Calculated properties

When zinc blende InP (+2.4% uniaxial strain along [001]) is calculated with PET-OMat-S+D3(BJ) (machine-learned potential) (remark: without LO-TO splitting), the ω<sub>max</sub>(Γ) is 296 cm-1. Measurements on unstrained InP (zincblende, F-43m) find a highest zone-centre phonon of 308.2 cm⁻¹ (4.2 K, quoted from earlier work).
We ran PBEsol on Co in Fm-3m and found that its mean atomic volume is 10.4 Å³/atom. When Co (Fm-3m) is measured, the volume is 11.17 Å³/atom (diffraction).
When ScInN2 in R-3m (-3% uniaxial strain along [0001]) is calculated with PET-MAD-S 1.6 (machine-learned potential), the energy relative to the unstrained structure is 11.78 meV per atom and the uniaxial stress (+ tensile, − compressive) is -10.56 GPa.
When periclase (MgO) (-1.5% uniaxial strain along [110]) is calculated with PBE, the directionally averaged hole effective mass (harmonic mean) is 0.847 m₀, the energy relative to the unstrained structure is 2.092 meV per atom and the uniaxial stress (+ tensile, − compressive) is -4.710 GPa.
When ZrHfSi<sub>2</sub>O<sub>8</sub> in I-4m2 (-4.5% biaxial strain in the (001) plane) is calculated with PBEsol, the cell length a is 6.293 Å, the cell length c is 6.188 Å, the volumetric mass density is 6.151 g/cc, the average distance from each atom to its closest neighbor is 1.683 Å, the smallest first-neighbour distance of silicon is 1.615 Å and the first-shell Si bond distance (max.) is 1.616 Å.
We ran PBE on Zr<sub>3</sub>Te<sub>2</sub>S in R32 (+1.6% biaxial strain in the (0001) plane, other dimensions held) and found that its average distance from each atom to its closest neighbor is 2.834 Å, its smallest first-neighbour distance of zirconium is 2.814 Å and its first-shell Zr bond distance (max.) is 2.912 Å.
When a 2D form of MoWS<sub>2</sub>Se<sub>2</sub> (+0.8% biaxial strain in its plane) is calculated with PET-OMat-S (machine-learned potential), the energy relative to the unstrained structure is 1.687 meV per atom and the mean in-plane 2D stress (positive = tensile) is 1.090 N/m.
When MoSnPbO<sub>6</sub> in P312 is calculated with GW (G₀W₀@PBE), the calculated direct band gap is 1.975 eV.
We ran PBEsol on In2AlGaO6 in R3 (ε_biax = +2% in the (0001) plane) and found that its strain perpendicular to the (0001) plane is -1.566 %.
When CoFeB<sub>2</sub> in P2<sub>1</sub>/m (+2.4% biaxial strain in the (010) plane, other dimensions held) is calculated with PBEsol, the largest on-site spin moment is 0.985 μ_B and the average in-plane normal stress (+ tensile, − compressive) is 14.53 GPa.
When ScBN2 in P4/mmm is calculated with LDA, the minimum optical phonon frequency ω<sub>min</sub> at the Γ point (imaginary modes negative) is -752.5 cm-1.
When Ga2AlSb3 in Cm (Cm order) is calculated with SCAN (remark: doubtful: it includes the strain energy of another functional's geometry), the energy relative to the ordered Cc structure is -0.182 meV per atom.